formula & symmetry & system & theory & remark & calculated E$_g$ [eV] & measured \\
\hline
NbMoSe4 & P-6m2 & -2.4% biaxial strain in the (0001) plane & rev-vdW-DF2 & - & 0.00 & - \\
trigonal Ti$_2$SSe$_3$ & P3m1 & lattice parameters set to Sn$_2$SSe$_3$ values & rSCAN & doubtful: the gap is so narrow that the bands may be crossed or inverted & 0.12 & - \\
VTaNbC3 & P3m1 & - & PBEsol & - & 0.00 & - \\
orthorhombic Hf$_3$TiO$_8$ & Amm2 & - & r²SCAN & - & 3.05 & - \\
monoclinic YScAl$_2$O$_6$ & P2$_1$/c & - & PW91 & - & 3.37 & - \\
hexagonal Nb$_3$AlC$_2$ & P6$_3$/mmc & - & LAK & - & 0.00 & - \\
beta-lithium orthophosphate & - & - & PBEsol & - & 6.03 & Li3PO4 (Pnma): optical gap 8.16 eV (single crystal, 293 K, optical absorption edge at K = 100 cm-1) \\
Ga5AlN6 & P3m1 & +0.8% biaxial strain in the (0001) plane & HSE06@PBE & - & 3.41 & - \\
TaW2TiSe8 & Pmm2 & - & PBE+D3(BJ) & - & 0.00 & - \\
trigonal lanthanum lutetium oxide & P3m1 & under biaxial strain of -2% in the (0001) plane & WC & - & 4.05 & unstrained LaLuO3 (perovskite, Pnma): optical gap 5.6 eV \\
tetragonal VAl & P4/mmm & lattice parameters set to TiAl values & r²SCAN & - & 0.00 & - \\
orthorhombic Cu$_2$InGaO$_4$ & Pnnm & under biaxial strain of +1% in the (100) plane & LDA & - & 0.33 & - \\
monoclinic CdZn$_3$Se$_4$ & Pm & - & PBE & - & 1.07 & CdZn3Se4 (alloy, F-43m): band gap 2.46 eV (film, 15 K, photoluminescence) \\
orthorhombic Al$_2$AsPO$_8$ & P222 & under biaxial strain of -0.8% in the (100) plane & PBE0@PBE & - & 6.19 & - \\
ZrTaSi2 & Pmmn & - & PBE & - & 0.00 & - \\
Sc2In & P63/mmc & -2.4% biaxial strain in the (10-10) plane & PBEsol & - & 0.00 & - \\
orthorhombic TiVSi$_2$ & Pmmm & under +3.6% shear between [100] and [010] & PBEsol & - & 0.00 & - \\
rhombohedral MnSnSe$_3$ & R3 & AFM, alternating (0001) planes & PBEsol & - & 0.00 & - \\
trigonal PbSiP$_2$ & P3m1 & under biaxial strain of -0.8% in the (0001) plane & r2SCAN+rVV10 & - & 0.27 & - \\
cubic Ba$_2$SbPO$_6$ & Fm$\bar{3}$m & - & PBE0@PBE & - & 3.54 & - \\
tetragonal MgZnTe$_2$ & P$\bar{4}$m2 & - & B3LYP & - & 2.86 & - \\
NbTaCSi & Pmm2 & on the lattice of NbWCSi & r²SCAN & - & 0.00 & - \\
orthorhombic MgZnSiO$_4$ & Imma & - & PW91 & - & 2.90 & - \\
monoclinic Cd$_3$STe$_2$ & Cm & +2.4% biaxial (001) strain at constant perpendicular cell length & r²SCAN & - & 0.62 & - \\